First-principles data

* Sc<sub>8</sub>As<sub>3</sub>PTe<sub>3</sub> in R-3m, #166: vdW-DF3-opt1 electronic density of states near the Fermi level (within about 0.4 eV) 0.586 states/eV per atom
* MgHg<sub>2</sub>S<sub>3</sub> (magnesium mercury sulfide) in Cmc2<sub>1</sub>, #36: revPBE0 calculated band gap 2.43 eV
* MgTe (magnesium telluride) in Imm2, #44, neutral V<sub>Te</sub>, +0.5% biaxial strain in the (110) plane, 32-atom supercell: GGA-PBEsol average outward displacement of the defect's nearest neighbors -0.392 Å, maximum atomic displacement in the host lattice 0.418 Å
* Ta-W compound Ta<sub>10</sub>W in C2/m, #12, (001) surface plane, slab thickness = 6.2 Å: HSE electronic density of states near the Fermi level (within about 0.2 eV) 0.824 states/eV per atom
* HfMn<sub>2</sub>P<sub>2</sub> (hafnium manganese phosphide), film, in (100) orientation,, ca. 8 Å thick, in the ordered crystal's own setting, outermost Mn sites occupied by Re: HSE work function φ 4.76 eV
* YSc<sub>5</sub>N<sub>6</sub> (yttrium scandium nitride) in P2/m, #10: optB88-vdW (remark: doubtful: it includes the strain energy of another functional's geometry) E<sub>f</sub> -2.20 eV per atom
* ordered SnSSe<sub>0.5</sub>Te<sub>0.5</sub> in Pm, #6, 2D form, 1-layer-thick film: r2SCAN+D3(BJ) (remark: doubtful) IP 5.84 eV
* Ca2CdI6 in P-31m, sheet, 1 layer: LDA calculated band gap 2.76 eV
* Ba<sub>2</sub>HgAsBi in Cmc2<sub>1</sub>, #36, (100) surface plane, slab thickness = 9.5 Å: PET-OMat-S (machine-learned potential) surface energy per unit area 0.45 J m-2
* HfGeO<sub>4</sub> in I4<sub>1</sub>/amd, #141, (100) surface plane, slab thickness = 10.0 Å: optB86b-vdW (remark: doubtful: it includes the strain energy of another functional's geometry) surface energy per unit area 1.06 J m-2
* Cd4HgSeTe4 in Imm2, (100) surface, 9.1 Å film: PET-MAD-S 1.6+D3(BJ) (machine-learned potential) surface energy per unit area 0.36 J m-2
* U-Hg compound UHg<sub>2</sub> in P6/mmm, #191, (10-10) surface plane, slab thickness = 4.4 Å: LDA work function φ 4.70 eV
* Mn-Fe-Pt-Ni compound MnFe<sub>4</sub>PtNi<sub>2</sub> in Cm, #8, (010) surface plane, slab thickness = 5.4 Å: PET-OMat-S (machine-learned potential) surface energy per unit area 2.10 J m-2
* Fe-Co-Ni compound Fe<sub>3</sub>CoNi in R3m, #160: r²SCAN (remark: not the ground state) electronic density of states near the Fermi level (within about 0.2 eV) 0.825 states/eV per atom, spin polarisation of the electronic states near the Fermi level -68.89 %, highest spin magnetic moment among all atomic sites 2.804 μ_B
* Zr-Pt-Zn-Al compound Zr<sub>3</sub>Pt<sub>3</sub>ZnAl<sub>2</sub>, film, in (010) orientation,, film thickness ca. 12 Å, Miller–Bravais indices {10-10} in the hexagonal parent, Pd substitution at the outermost Pt positions: HISS+SOC calculated band gap 0.00 eV
* Ca-Pb compound CaPb in P4/mmm, #123, (110) surface plane, slab thickness = 10.1 Å: HSE (remark: doubtful: it includes the strain energy of another functional's geometry) surface energy per unit area 0.47 J m-2
* CaMgCo3O8 in Cm: GGA-PBEsol E<sub>f</sub> -1.65 eV per atom
* Zr4FeCo in I422, neutral Fe vacancy, 24-atom cell: HSE electronic density of states near the Fermi level (within about 0.4 eV) 0.752 states/eV per atom
* La-Sc-Zn compound La<sub>3</sub>ScZn<sub>4</sub> in P4/mmm, #123, Zr<sub>Sc</sub>, substitution level 1/4: HSE electronic density of states near the Fermi level (within about 0.4 eV) 0.809 states/eV per atom
* LuCuAs<sub>2</sub> (lutetium copper arsenide) in P4/nmm, #129: rev-vdW-DF2 (remark: doubtful: it includes the strain energy of another functional's geometry) E<sub>f</sub> -0.75 eV per atom
* Mn-Fe compound MnFe<sub>7</sub> in Cmmm, #65, (100) surface plane, slab thickness = 6.9 Å: r²SCAN surface energy per unit area 2.10 J m-2
* SrZn<sub>2</sub>P<sub>2</sub> (strontium zinc phosphide) in I4/mmm, #139, (100) surface plane, slab thickness = 11.7 Å: HISS calculated minimum direct band gap 0.797 eV [measured: bulk SrZn2P2 (P-3m1): smallest direct gap 1.89 eV (powder, diffuse reflectance)]
* Mg-Hf-Au compound Mg<sub>3</sub>HfAu<sub>4</sub> in P4/mmm, #123, (110) surface plane, slab thickness = 4.6 Å: GGA-PBEsol (remark: doubtful) electronic density of states near the Fermi level (within about 0.2 eV) 0.718 states/eV per atom
* ScO<sub>2</sub> (scandium oxide) in C2/m, #12, Se<sub>O</sub> (next to 4 Sc), substitution level 1/16: HSE substitution energy E<sub>sub</sub> 6.42 eV